[PBEsol] W (wolfram): Poisson's ratio (Hill average) = 0.307, longitudinal speed of sound in a polycrystal = 5.147 km/s, transverse speed of sound in a polycrystal = 2.716 km/s, elastic Debye temperature = 361.3 K; vs measured: Poisson's ratio = 0.28 (wire), longitudinal speed of sound = 5180 m/s, or 5.18 km/s (298 K, annealed), transverse speed of sound = 2870 m/s (bcc), Debye temperature = 310 K (3-layer polytype, calorimetric, Debye curve fitted where Cm = half of 3R)
[PBE] CoAu (P4/mmm): Poisson's ratio (Hill average) = 0.350, longitudinal speed of sound in a polycrystal = 3.969 km/s, transverse speed of sound in a polycrystal = 1.908 km/s, elastic Debye temperature = 261.3 K
[PBE] rock-salt scandium(III) nitride (Fm3̄m, #225): Poisson's ratio (Hill average) = 0.191, longitudinal speed of sound in a polycrystal = 9.764 km/s, transverse speed of sound in a polycrystal = 6.032 km/s, elastic Debye temperature = 877.6 K; vs measured: Debye temperature = 721 K
[PBEsol] Ge (germanium): Poisson's ratio (Hill average) = 0.213, longitudinal speed of sound in a polycrystal = 4.979 km/s, transverse speed of sound in a polycrystal = 3.006 km/s, elastic Debye temperature = 348.6 K; vs measured: Poisson's ratio = 0.207 (isotropic average of measured elastic constants), longitudinal speed of sound = 5.41 km/s, transverse speed of sound = 3.1 km/s (293 K), Debye temperature = 360 K (diamond, mean value)
[PBEsol] FeRu3 (Pm-3m): Poisson's ratio (Hill average) = 0.246, longitudinal speed of sound in a polycrystal = 6.763 km/s, transverse speed of sound in a polycrystal = 3.927 km/s, elastic Debye temperature = 556.5 K
[PBEsol] Al (aluminium): Poisson's ratio (Hill average) = 0.337, longitudinal speed of sound in a polycrystal = 6.628 km/s, transverse speed of sound in a polycrystal = 3.283 km/s, elastic Debye temperature = 433.2 K; vs measured: Poisson's ratio = 0.33 (>99.5% pure), longitudinal speed of sound = 6.42 km/s (approximate), transverse speed of sound = 3.1 km/s (fcc, 293 K), Debye temperature = 428 K (low-temperature value)
[r2SCAN] AsBr₃Sr₃ (Pm3̄m, #221): Poisson's ratio (Hill average) = 0.235, longitudinal speed of sound in a polycrystal = 3.925 km/s, transverse speed of sound in a polycrystal = 2.309 km/s, elastic Debye temperature = 232.9 K
[LDA] AlCo3 (Pm-3m): Poisson's ratio (Hill average) = 0.325, longitudinal speed of sound in a polycrystal = 6.695 km/s, transverse speed of sound in a polycrystal = 3.407 km/s, elastic Debye temperature = 521.0 K